DFT results

## NbTi4Ge3(101) slab (No. 140), thickness t = 11.3 Å
PBEsol results
surface formation energy: 2.0 J/m2

## IrLi2Na2O4(001) slab (No. 12), thickness t = 6.0 Å
PBEsol results
surface formation energy: 0.4 J/m2

## LaKSSe(11-20) slab (No. 160), thickness t = 6.5 Å
PBEsol results
ionization energy: 4.2 eV

## Co5Fe2 (No. 12)
HSE06 results
net magnetization: 2.1 μB per atom

## Ag2Au4Pd5(100) slab (No. 2), thickness t = 9.5 Å
LDA results
remark: doubtful: it includes the strain energy of another functional's geometry
surface formation energy: 2.1 J/m2

## Ru4VZr5(110) slab (No. 123), thickness t = 9.1 Å
PBEsol results
remark: doubtful
DOS within ~0.2 eV of E_F: 0.813 states/eV per atom
spin polarisation in the vicinity of the Fermi level: -0.10 %
largest local magnetic moment (spin contribution): 1.528 Bohr magnetons

## corundum-type In2O3 (R-3c)
HSE06 results
remark: doubtful: it includes the strain energy of another functional's geometry
formation enthalpy: -1.7 eV/atom
measured: formation enthalpy -925.92 kJ/mol (α, 298 K)

## Ge4SSe3 (No. 4), point defect Sb_Se (site 1 of 3), 1 of 12 replaced
HSE06 results
calculated widest band gap in the vicinity of the Fermi level: 0.825 eV
calculated E_LUMO − E_HOMO: 0.000 eV
measured: GeS0.25Se0.75 (alloy, Pnma): band gap 1.27 eV (nanostructure, diffuse reflectance)

## RhCoP (P4/nmm)
r²SCAN results
lattice parameter along the a axis: 3.515 angstrom
cell parameter along the c axis: 5.708 angstrom

## KHO(010) slab (No. 14), thickness t = 7.9 Å
optB88-vdW results
ionization energy: 3.8 eV

## Zn2Hg4Cd6SbSe11 (No. 8)
HSE06 results
remark: doubtful
largest local magnetic moment (spin contribution): 0.000 Bohr magnetons

## Ga5P4As(100) slab (No. 119), thickness t = 7.8 Å
r²SCAN results
surface formation energy: 0.9 J/m2

## Sc3PTe (P21/m), (010) surface, 3.9 Å film
LDA results
E_vac − E_F: 3.7 eV

## NiTi3, (001) film, thickness ≈ 8 Å, Pt substituted for the outermost Ni
r²SCAN results
net magnetization: 0.3 μB per atom

## Ga6PAs5 (C2), neutral As vacancy (site 3 of 3), 36-atom cell, from the pure elements
PBEsol results
defect formation enthalpy ΔH_f: 3.2 eV

## SnHfPb2O6 (No. 146), point defect Al_Pb (site 1 of 2), 1 of 6 replaced
PBEsol results
total spin magnetic moment of the cell: 1 Bohr magnetons
largest local magnetic moment (spin contribution): 0.292 Bohr magnetons

## In6PSb5 (No. 5)
PBEsol results
formation enthalpy: -0.1 eV/atom

## FeCo2Ni2 (R3m), (11-20) surface, 4.9 Å film
PBEsol results
net magnetization: 1.5 μB per atom

## MoWSSe3 (No. 26)
TASK results
effective mass of electrons: 0.71 m0

## stannite CZGeS, point defect Fe_Ge, 1 of 4 replaced
HSE06 results
remark: doubtful: it includes the strain energy of another functional's geometry
substitution energy E_sub: 0.5 eV

## Ni2Co4Fe (No. 8)
MEAM (force field) results
volume: 11 Å^3/atom

## ZrHf2S (Cmcm)
mBEEF results
DOS within ~0.4 eV of E_F: 0.539 states/eV per atom

## PbNbTa7 (No. 44)
r²SCAN results
ρ: 15.45 g cm⁻³
nearest-neighbor distance averaged over all atoms: 2.837 angstrom
avg. distance from Nb to its 14 NNs: 3.076 angstrom
avg. distance from Ta to its 14 NNs: 3.088 angstrom

## Ba2SrB2O6 (C2/m)
PBEsol results
wavenumber of the lowest-lying optical phonon at the Brillouin zone centre (negative if imaginary): 80.77 1/cm